Computed values

Within PET-OMat-S (machine-learned potential), Ta2Nb2TiN5 (space group P-6m2) is found to have a formation energy per atom of -1.3 eV atom⁻¹.

MoCd6 (space group Fm-3m) was studied in SCAN+rVV10 (remark: doubtful), where its near-Fermi-level density of states (DOS, window half-width ≈ 0.2 eV) equals 0.372 states/eV per atom, its spin polarisation near the Fermi level equals -68.15 % and its largest on-site spin moment equals 0.261 μ_B.

Within DD-RSH-CAM, CsKI2O6 (space group Pm, #6) (-0.75% biaxial strain parallel to (001)) is found to have a theoretical Eg of 5.6 eV.

Within PBEsol, HfZr2Mn3 (space group P-3m1) (spins ferromagnetic) is found to have a net spin moment of 0.3 μ_B/atom.

Within PBEsol, Ga2AlAsN2 (space group C2221, #20) (remark: doubtful) is found to have an ε∞ (isotropic average) of 9.092 and a polarization-averaged long-wavelength refractive index of 3.015.

Within PBEsol, BiAlBr6 (space group R-3, #148) is found to have an average electron effective mass of 0.96 mₑ.

Within PBE0-1/3, C28H10F8S4 (space group P21/c, #14) is found to have a theoretical Eg of 3.4 eV.

Within r2SCAN, CoB4O7 (space group Cmcm) (spins alternating (001) planes) is found to have a largest on-site spin moment of 2.711 μ_B.

Within MACE-MPA-0 (machine-learned potential), TiNb2TaC4 (space group P2/m, #10) (+2.4% shear deformation between [100] and [010]) is found to have an E_strain of 3.947 meV/atom and a tangential stress of 4.770 GPa.

In5AlAs4Sb2 (space group P3m1, #156) was studied in PBEsol, where its bulk elastic modulus equals 52 GPa.

C10H2CuF12O4 (space group P-1, #2) (at a pressure of 3 GPa) was studied in LDA, where its net spin moment equals 0.0 μ_B/atom.

Within AM05, Mn2N (space group P-31m, #162) (parallel spin alignment) is found to have a net spin moment of 1.1 μ_B/atom.

Within GFN1-xTB (tight binding), Ga4AlInN6 (space group R3, #146) (+2% biaxial strain parallel to (11-20)) is found to have an E_strain of 6.039 meV/atom and a mean biaxial stress (tension positive) of 3.510 GPa.

Zn6SnS3Se4 (space group Cm, #8) was studied in PBEsol (remark: doubtful), where its average electron effective mass equals 1.06 mₑ.

Within vdW-DF-C09, NbMoTe4 (space group Amm2, #38) (uniaxially strained by +0.8% along [100]) is found to have a near-Fermi-level density of states (DOS, window half-width ≈ 0.2 eV) of 0.592 states/eV per atom.

ScP (space group P63/mmc, #194) (initially wurtzite) was studied in PET-OMAD-S (machine-learned potential), where its atomic volume equals 22 Å³ per atom. Experimentally, ScP (Fm-3m) has a volume of 18.74 Å³/atom (diffraction).

NaLuTe2 (space group R-3m) was studied in PBEsol, where its Debye temperature derived from elastic moduli equals 192.9 K.

Within MS1, Co2FePd (space group P4/nmm, #129) (remark: doubtful: it includes the strain energy of another functional's geometry) is found to have a formation energy per atom of -0.2 eV atom⁻¹.

Zr4Hg (space group C2/m, #12) was studied in SOGGA, where its atomic volume equals 22 Å³ per atom.

CdZr2Mo (space group P4/mmm) was studied in PBEsol+SOC, where its near-Fermi-level density of states (DOS, window half-width ≈ 0.2 eV) equals 0.873 states/eV per atom.

MnRhNiZn (space group Pmmm, #47) was studied in r2SCAN, where its net spin moment equals 1.1 μ_B/atom.

Within MS-B86bl, YbMn2Sn2 (space group I4/mmm, #139) (with the lattice vectors of YbMn2Ge2) (remark: 4f moments left out) is found to have a net spin moment of 0.9 μ_B/atom.

Within SCAN+rVV10, C10H24Cu2N4O8 (space group P-1, #2) (remark: not the ground state; doubtful) is found to have an average electron effective mass of 5.27 mₑ.

Ta4Ru (space group I4/m, #87) was studied in PET-OMat-S (machine-learned potential), where its atomic volume equals 17 Å³ per atom.

Co2BiAsS2 (space group P21) was studied in DD-RSH-CAM, where its theoretical Eg equals 1.3 eV.

Within r2SCAN, Sn3GeSi10 (space group R3m) (remark: doubtful: the gap is so narrow that the bands may be inverted) is found to have a hole effective mass mh* harmonically averaged over directions of 0.178 mₑ.

Within PET-OMAD-S (machine-learned potential), InF3 (space group Pm-3m, #221) is found to have an atomic volume of 18 Å³ per atom. Experiment gives InF3 (R-3c) a volume of 15.19 Å³/atom (diffraction).

Within r²SCANh, Cd4ZnSeTe4 (space group R3m, #160) is found to have a theoretical minimum direct band gap of 1.395 eV.

Rb2Li2ZrS4 (space group P1, #1) was studied in PBEsol, where its formation energy per atom equals -1.3 eV atom⁻¹.

Within PBEsol, ZrTiPt2Pd4 (space group P4/mmm, #123) is found to have a near-Fermi-level density of states (DOS, window half-width ≈ 0.2 eV) of 0.377 states/eV per atom.

Within r²SCAN+rVV10, Na3Mn2BiO6 (space group C2/m) is found to have a net spin moment of 0.0 μ_B/atom.

Within v2-sregTM, IrCo2Cu2Al (space group Imm2, #44) is found to have a net spin moment of 0.6 μ_B/atom.